Compound  Space group  Case  Functional  Remark  Volume [Å³ per atom]  experiment
As2 Ga3 P2 Sb1  R3m  -  GFN1-xTB (tight binding)  -  24.3  -
Co5Al4Si (cobalt aluminum silicide)  P4/mmm  -  HSE06  doubtful  11.2  -
MnFePdNi5 intermetallic  Amm2  -  MACE-MPA-0 (machine-learned potential)  -  12.0  -
Ga6 N1 P5  P3m1  -0.5% equibiaxial strain in (0001)  SCAN+rVV10  -  18.5  -
FeAuAs4 (iron gold arsenide)  P2/m  -  BEEF-vdW  -  18.7  -
Co2NiIr2Al5  P-1  P-1 order  PBEsol  -  12.3  -
MgTi2O4 (magnesium titanium oxide)  Cmcm  -3% equibiaxial strain in (001)  PET-OMAD-S (machine-learned potential)  -  9.3  -
β-tin  -  -  r2SCAN  -  27.6  volume = 27.05 Å³/atom (diffraction)
Hg5 S2 Se2 Te1  C2/m  -  r2SCAN  -  24.2  -
IrAl2 intermetallic  Fm-3m  under uniaxial strain of -2% in the [111] direction  PBEsol  -  16.6  -
Ba3SrNi4O8 (barium strontium nickel oxide)  Imm2  -  rigid-ion Morse (force field)  doubtful: it relaxed to a cell whose proportions differ from the given one's by over 8%  16.8  -
Au3 C6 K1 N6 Ni1  P312  -  r2SCAN  -  18.0  -
C5H4N2O2  P21/m  under uniaxial strain of -1% in the [010] direction  r²SCAN+D3(BJ)-ATM  -  9.5  unstrained C5H4N2O2 (P21/m): volume = 10.17 Å³/atom (293 K, diffraction)
Zr4TaGe3  I4/mcm  -  HSE06  -  18.8  -
Ba2 Bi1 Ca2 P1 S1  I4mm  -  r2SCAN  -  33.8  -
La2Pd4Al3Si (lanthanum palladium aluminum silicide)  P-4m2  -  HSE06  -  19.3  -
Al1 Ga1 Mg1 Se3 Te1  P1  -  HSE06  -  27.3  -
TaV2Si6 (tantalum vanadium silicide)  C222  +3% equibiaxial strain in (001)  PET-MAD-S 1.6 (machine-learned potential)  -  13.7  -
FeZn6 intermetallic  Fm-3m  +2% equibiaxial strain in (111)  PBEsol  -  14.5  -
NbTaGe (niobium tantalum germanide)  I4/mmm  -  SevenNet-0 (machine-learned potential)  -  17.5  -
C2 Hf2 S1 Se1 Zr2  P-6m2  ordered P-6m2 structure with 32% unlike-atom pairs  PBEsol  -  15.2  -
CoPt intermetallic  R-3m  external pressure of 10 GPa  SevenNet-0 (machine-learned potential)  -  13.1  CoPt (P4/mmm) at ambient pressure: volume = 13.34 Å³/atom (diffraction)
Sr2ScRuO6 (strontium scandium ruthenium oxide)  P-1  -  SevenNet-0 (machine-learned potential)  -  13.1  -
V2CSb  P63/mmc  -  HISS  -  13.3  -
Cu4In3Bi  Pmm2  -  r2SCAN  -  19.2  -
SrMg2Cd6 intermetallic  Immm  -  HSE06  -  24.7  -
CaAgPb2  P4/nmm  -  SOGGA  -  25.3  -
Ag2 Hg1 Se4 Si1  I-42m  -  PBEsol  -  25.1  -
Sc3Ag3VSe8 (scandium silver vanadium selenide)  R-3m  -  r2SCAN  -  22.7  -
As2 Ga2 In1 N1  P3m1  -  vdW-DF2  -  23.4  -
Ge1 Hf1 Si1 Ti1  P21/m  +0.8% equibiaxial strain in (001)  r2SCAN  -  16.6  -
ScPt2Ge  Cmcm  -  HSE03  -  16.6  -